Calculations on Ga2Ge4O11 [P-1] with r²SCAN+D3(BJ) (remark: doubtful) yield a harmonic mean of the directional hole effective masses of 4.166 m0.

With DFT-r2SCAN, we obtain for orthorhombic IrPtGe2 [Pmn21, No. 31] (-0.8% biaxial strain in the (001) plane) an atomic volume of 15.8 A^3/atom.

Calculations on a sheet of ZrTe5 with DFT-r2SCAN yield a workfunction of 4.46 eV.

With DFT-PBE, we obtain for orthorhombic MoAg [Cmmm, No. 65] (-1.2% uniaxial strain along [100]) an atomic volume of 16.6 A^3/atom.

Calculations on rock-salt AgCl with DFT-r2SCAN (remark: without LO-TO splitting) yield an ω_max(Γ) of 116 1/cm. In experiments on AgCl (Fm-3m), the highest zone-centre phonon is 119 cm⁻¹ (25 K, far-infrared reflection).

With PW91, we obtain for rhombohedral Sn2Ge5Si [R3m, No. 160] an atomic volume of 27.0 A^3/atom.

Calculations on tetragonal PtNi3AuZn3 [P-4m2, No. 115] (+1.6% biaxial strain in the (100) plane, other dimensions held) with DFT-PBE yield an average nearest-neighbor distance of 2.675 angstrom, a shortest Pt nearest-neighbour distance of 2.686 angstrom and a largest Pt–ligand distance in the first coordination shell of 2.734 angstrom.

Calculations on rhombohedral Li8PbO6 [R-3, No. 148] (at 2.5 GPa) with SevenNet-l3i5 (machine-learned potential) yield an atomic volume of 9.3 A^3/atom. Experimentally, Li8PbO6 (R-3) at ambient pressure has a volume of 9.24 Å³/atom (diffraction).